Within hybrid DFT (HSE06), BaFe₄O₇ [#176] (+2.25% uniaxial strain along [1-100]) (remark: not the ground state) is found to have a unit-cell edge length c of 13.78 angstrom, a mass per unit volume of 4.829 g/cm³, a mean nearest-neighbor separation of 1.979 angstrom, a minimum distance from Fe to its nearest neighbors of 1.868 angstrom, a d_max from Fe to its first coordination shell of 2.093 angstrom and a strain averaged over the two transverse directions of -0.747 %. Measurements on unstrained BaFe4O7 (P63/m) find a = 5.16, c = 13.811 Å (diffraction).

RbKAuP [#11] was studied in TPSSh, where its calculated minimum vertical band gap equals 1.462 eV.

Ge₂MnSe₄ [#12] (spins up-up-down) was studied in rev-vdW-DF2, where its calculated bandgap energy equals 0.00 eV.

Within DFT (r2SCAN), Ti2Ir [Fd-3m] (+1.2% biaxial strain in the (111) plane) is found to have an atomic volume of 16.6 Å³ per atom.

Ni₈AuPdSn₂ [#156] was studied in hybrid DFT (HSE06), where its atomic volume equals 12.9 Å³ per atom.

PtTe [#194] was studied in hybrid DFT (HSE06), where its calculated bandgap energy equals 0.00 eV. Measurements on PtTe (orthorhombic) find a band gap of 0 eV (a metal, no gap).

ilmenite-type CuVO3 [R-3] was studied in MACE-MPA-0 (machine-learned potential), where its atomic volume equals 10.5 Å³ per atom.

Within PET-OMat-S (machine-learned potential), EuLaPd₂As₂ [#164] is found to have a modulus of rigidity (Hill average) of 31.43 GPa, a Hill-averaged Young's modulus of 83.07 GPa, an elastic stiffness constant C11 of 150.8 GPa, an elastic stiffness constant C12 of 89.19 GPa, an elastic stiffness constant C13 of 45.37 GPa and an elastic stiffness constant C33 of 86.74 GPa.